As measured, Cr1 Cu1 Se2 (R3m) has a = 3.676, c = 19.37 Å (diffraction). According to DFT (r2SCAN), Cr1 Cu1 Se2 (No. 160) has a lattice parameter a of 3.725 Å, a length of lattice vector c of 19.07 Å, a ρ_calc of 5.947 g/cm³, a ⟨dNN⟩ of 2.406 Å, a distance from chromium to the closest atom in its first coordination shell of 2.514 Å and a longest center-to-vertex distance in the Cr coordination polyhedron of 2.733 Å.

At the hybrid DFT (HSE06) level, Al4 Nb1 Ru5 (No. 123) (remark: doubtful: it includes the strain energy of another functional's geometry) shows a ΔEf of -0.82 eV per atom.

At the DFT (PBEsol) level, Li6 O1 Te2 (No. 164) (remark: doubtful: two programs disagree under PBEsol) shows a lowest optical-branch frequency at the BZ center (negative for an imaginary mode) of 91.52 cm^-1.

Experimentally, unstrained BaBiO3 (breathing-distorted perovskite, C2/m) has a highest zone-centre phonon of 565 cm⁻¹ (Raman scattering). According to DFT (r2SCAN), rhombohedral BaBiO3 (R-3) (+1.6% uniaxial strain along [0001]) (remark: without LO-TO splitting) has a top zone-centre optical mode of 511 cm^-1.

At the optB88-vdW level, Ag1 As1 Cl6 Cs1 (No. 5) shows a ΔEf of -1.06 eV per atom.

According to DFT (PBEsol), As1 Cu1 Ge2 Sb2 (No. 8) has a D(E) averaged from about 0.4 eV below to about 0.4 eV above EF of 0.151 states/eV per atom, a maximum zone-centre vibrational frequency of the computational cell of 263.4 cm^-1 and a mixing energy relative to CuGe2As3 and CuGe2Sb3 in the Imm2 structure of -5.790 meV/atom.

According to hybrid DFT (HSE06), Cd2 Hg2 Mg2 S5 Te1 (No. 5) has a distance from cadmium to the closest atom in its first coordination shell of 2.531 Å and a longest center-to-vertex distance in the Cd coordination polyhedron of 2.577 Å.

At the AM05 level, Ag1 Cu3 Nb6 (No. 38) (remark: doubtful: it includes the strain energy of another functional's geometry) shows a ΔEf of 0.08 eV per atom.

According to PBEsol+DMFT, Ba1 Ca1 Ni1 (No. 11) (+2% uniaxial strain parallel to [100]) has a maximum PM-phase persistent d-shell moment of 0.084 μB, a largest instantaneous d-electron local moment of 0.884 μB and a quasiparticle mass renormalization of 1.142.

According to DFT-LDA, Hf2 S6 Sn1 (No. 164) has a V/N of 21.1 Å^3/atom.

According to DFT (PBEsol), ordered Ge0.5Sn0.5S (No. 12) has a K0 of 59 GPa.

At the LDA (VWN) level, Al2 La1 Sc1 Si2 (No. 164) shows a D(E) averaged from about 0.2 eV below to about 0.2 eV above EF of 0.336 states/eV per atom.

According to PBEsol+DMFT, B1 Ni1 (No. 12) has a maximum PM-phase persistent d-shell moment of 0.018 μB, a largest instantaneous d-electron local moment of 1.053 μB and a quasiparticle mass renormalization of 1.219.

According to hybrid DFT (HSE06), CaYPt2 (P4/mmm) (+1.5% uniaxial strain along [001]) (remark: without LO-TO splitting) has a top zone-centre optical mode of 222 cm^-1.

According to vdW-DF, Hf1 In1 S1 Se1 (No. 160) has a D(E) averaged from about 0.2 eV below to about 0.2 eV above EF of 0.447 states/eV per atom and an average vF of 4.942 10⁵ m/s.

According to hybrid DFT (HSE06), Ni1 P2 Ta1 (No. 194) (remark: without LO-TO splitting) has a top zone-centre optical mode of 375 cm^-1.

At the DFT-LDA level, Rb4ClBr3 (Pm-3m) shows a calculated lowest direct band-gap energy E_dir of 3.995 eV.

At the HISS level, Ag2Zn3 (R-3m) shows a D(E) averaged from about 0.2 eV below to about 0.2 eV above EF of 0.185 states/eV per atom.

According to r2SCAN-L, HfTi2CN (Imm2) has a V/N of 12.7 Å^3/atom.

According to hybrid DFT (HSE06), Cu1 Mg4 Ni1 (No. 97) has a V/N of 17.6 Å^3/atom.

At the DFT (PBEsol) level, YNiGa (P-6m2) shows a K0 of 98 GPa.

At the DFT-LDA level, Rb3Sc3TeSe5 (Cm) (remark: doubtful: it includes the strain energy of another functional's geometry) shows a ΔEf of -1.56 eV per atom.

At the DFT (PBEsol) level, Co1 Cu2 Se4 Si1 (No. 121) (remark: not the ground state) shows a lowest optical-branch frequency at the BZ center (negative for an imaginary mode) of 67.33 cm^-1.

At the DFT-LDA level, Fe1 Pd1 Pt2 (No. 123) (remark: not the ground state) shows a ΔEf of -0.14 eV per atom.